Calculated properties

Calculations on Ti<sub>3</sub>GeC<sub>2</sub> (space group P6<sub>3</sub>/mmc) with revPBE (remark: without LO-TO splitting) yield a highest Γ-point phonon frequency of 648 cm-1. When it is measured, the highest zone-centre phonon is 664 cm⁻¹ (highest Raman-active mode, A1g, Raman spectroscopy). With DFT (r2SCAN), we obtain for perovskite KMgF<sub>3</sub> (space group Pm-3m) (remark: without LO-TO splitting) a highest Γ-point phonon frequency of 475 cm-1. As measured, it has a highest zone-centre phonon of 498 cm⁻¹ (cubic perovskite, highest of three infrared-active f1u modes, infrared absorption). With BEEF-vdW, we obtain for zircon-type LuVO<sub>4</sub> (remark: without LO-TO splitting) a highest Γ-point phonon frequency of 871 cm-1. When LuVO4 (I41/amd) is measured, the highest zone-centre phonon is 900 cm⁻¹ (single crystal, polarized micro-Raman spectroscopy). With LAK, we obtain for pyrochlore La<sub>2</sub>Hf<sub>2</sub>O<sub>7</sub> (space group Fd-3m) (remark: without LO-TO splitting) a highest Γ-point phonon frequency of 757 cm-1. Experiment gives it a highest zone-centre phonon of 755 cm⁻¹ (pyrochlore, powder, highest Raman-active mode, F2g, Raman spectroscopy).